First-principles data

| formula | symmetry | system | method | result | observed |
|---|---|---|---|---|---|
| Mg3SnSe4 (magnesium tin selenide) | I-42m, no. 121 | lead at the tin position (Pb(Sn)), site fraction 1/5 | GW (G0W0@r²SCAN) | calculated widest gap near the Fermi level 2.045 eV; calculated gap between filled and empty levels 2.045 eV | - |
| intermetallic Ba6Pd2Zn (11-20) surface | P-31m, no. 162 | d_slab = 11.8 Å | DFT-HSE06 | density of states within about 0.2 eV of the Fermi level 0.648 states/eV per atom | - |
| Na3TaS4 | I-42m | - | DFT-PBEsol | formation energy -1.09 eV per atom | - |
| layered perovskite strontium orthotitanate | - | - | DD-r²SCANH | calculated widest gap near the Fermi level 4.306 eV; calculated gap between filled and empty levels 4.306 eV | band gap = 3.33 eV (Ruddlesden-Popper n=1 layered perovskite, tetragonal, powder, UV-Vis diffuse reflectance) |